Task: estimate the HSE06 result for K₆AsBi [P6̄m2] (+1% biaxial strain in the (10-10) plane).
Answer: calculated VBM–CBM gap 0.5 eV

Q: What does MS-B86bl give for the V-Cr-Mo compound V₂CrMo [P4/mmm] (on the lattice of V2CrMn)?
A: The magnetic moment per atom is 0.0 μB/atom.

Task: estimate the r²SCAN+rVV10 result for the Ba-Ir-Au-Zn compound Ba₄Ir₂AuZn [P6̄m2].
Answer: formation energy from the elements -0.3 eV per atom

Q: What does evGW0@r²SCAN give for B₄SbAsP₂ [Pm] (+1.5% shear strain between [010] and [001])?
A: The calculated VBM–CBM gap is 1.0 eV.

Task: estimate the r²SCAN result for Ba₄SbI₅ [Immm] (on the lattice of Ba4AsI5).
Answer: ⟨dNN⟩ 3.447 Å and mean distance between the antimony site and the 6 closest atoms 3.452 Å

Task: estimate the LDA result for MgHgSi2As4 [Ama2] (remark: doubtful: it includes the strain energy of another functional's geometry).
Answer: formation energy from the elements -0.1 eV per atom

Q: What does TASK give for B₄P₃As [R3m]?
A: The directionally averaged hole effective mass (harmonic mean) is 0.228 m0.

Q: What does r²SCAN+D3(BJ) give for titanium tin selenide (Ti₂SnSe₆) [P3̄1m]?
A: The lattice parameter along the a axis is 6.356 Å, the c is 6.042 Å, the ρ is 5.408 g/cm^3, the ⟨dNN⟩ is 2.586 Å, the min. Se–1NN distance is 2.572 Å and the longest Se bond length in the first coordination shell is 2.693 Å.

When UCu2Si2 (I4/mmm) is measured, the band gap is 0 eV (a metal, no gap).
Task: estimate the HSE06 result for uranium copper silicide (UCu₂Si₂) [I4/mmm].
Answer: calculated VBM–CBM gap 0.0 eV

Q: What does r²SCAN give for strontium lead hafnium oxide (SrPbHf₂O₆) [Imm2] (-0.75% biaxial strain in the (100) plane)?
A: The median ħω of optical transitions is 7.623 eV, the energy difference ΔE with respect to the unstrained lattice is 1.857 meV per atom and the ⟨σ∥⟩ (tension positive) is -2.715 GPa.

Q: What does HSE06 give for HfZr₂SiC₄ [P3m1]?
A: The calculated minimum direct band gap is 1.980 eV.

Q: What does mBEEF give for tin oxide (SnO) [Cmce] (at 4 GPa)?
A: The CBM effective mass is 0.26 m0.

Task: estimate the sX-LDA result for SnGeO4 [Cmmm] (-1.2% biaxial strain in the (100) plane).
Answer: calculated minimum direct band gap 3.040 eV

Q: What does MACE-MPA-0 (machine-learned potential) give for Hf3Mo2C2N3 [R3m]?
A: The formation energy from the elements is -1.1 eV per atom.

Task: estimate the rVV10 result for C6H6BrN [P21/m].
Answer: CBM effective mass 3.67 m0

Q: What does r²SCAN give for ordered Cd₀.₇₅Hg₀.₂₅S [Amm2] (+0.75% biaxial strain in the (010) plane)?
A: The volume is 27 Å³/atom.

Task: estimate the OFR2 result for palladium silicide (Pd₆Si) [P4/mmm] (at 2 GPa).
Answer: volume 15 Å³/atom

Q: What does MS1 give for Ti2V2Si2C [Cm] (at 3 GPa)?
A: The D(E) averaged from about 0.2 eV below to about 0.2 eV above EF is 0.589 states/eV per atom.

Task: estimate the HSE06 result for Cd3GeO [Pm-3m] (remark: doubtful: it includes the strain energy of another functional's geometry).
Answer: formation energy from the elements 0.0 eV per atom

Q: What does r²SCAN give for the Ta-Cu-Al compound TaCuAl [Imma]?
A: The bulk modulus is 184 GPa.

Task: estimate the r²SCAN result for iron silicide (Fe₁₁Si) [Cmmm] (at 6 GPa).
Answer: magnetic moment per atom 2.3 μB/atom

Task: estimate the HSE06 result for tin gallium sulfide (Sn₄GaS₈) [F4̄3m] (remark: without LO-TO splitting).
Answer: highest optical phonon frequency at Γ 316 cm-1

Task: estimate the LDA result for HgV2O6 [Amm2].
Answer: calculated minimum direct band gap 1.086 eV

Task: estimate the r²SCAN+D3(BJ) result for NbW₃S₅Te₃ [P3m1] (+3% biaxial strain in the (0001) plane).
Answer: volume 22 Å³/atom

Task: estimate the r²SCAN result for Mn₂IrRh₂PtAl₂ [P4̄m2] (P-4m2 order with 100% unlike pairs).
Answer: magnetic moment per atom 1.1 μB/atom

Q: What does r²SCAN give for PbCd4Se5 [R3m] (on the lattice of PbCd4S5)?
A: The ⟨dNN⟩ is 2.579 Å and the Se-site bond distance averaged over the first neighbor shell is 2.596 Å.

Task: estimate the SevenNet-l3i5 (machine-learned potential) result for the Ba-Ni-Pb compound BaNiPb₂ [Cmcm].
Answer: volume 30 Å³/atom

Task: estimate the SCAN result for ordered In₀.₂₅Ga₀.₅Al₀.₂₅P [I4̄].
Answer: formation energy from the elements -0.5 eV per atom

Q: What does rev-vdW-DF2 give for HfPo [P63/mmc] (remark: doubtful: the average over energy may be far from the value at the Fermi level itself, and can even change the other way)?
A: The D(E) averaged from about 0.2 eV below to about 0.2 eV above EF is 0.501 states/eV per atom.

Task: estimate the r²SCAN result for Mg₂SbN₃ [C2/c].
Answer: bulk modulus 137 GPa

Q: What does LDA give for calcium iron lead oxide (Ca₂FePbO₆) [I4/m] (on the lattice of Sr2FePbO6)?
A: The D(E) averaged from about 0.2 eV below to about 0.2 eV above EF is 0.507 states/eV per atom, the spin polarisation of the electronic states near the Fermi level is -56.57 % and the largest local spin magnetic moment μ_spin is 2.251 Bohr magnetons.

Q: What does PET-MAD-S 1.6 (machine-learned potential) give for Rb₄AuI₂Cl [P1̄]?
A: The formation energy from the elements is -1.5 eV per atom.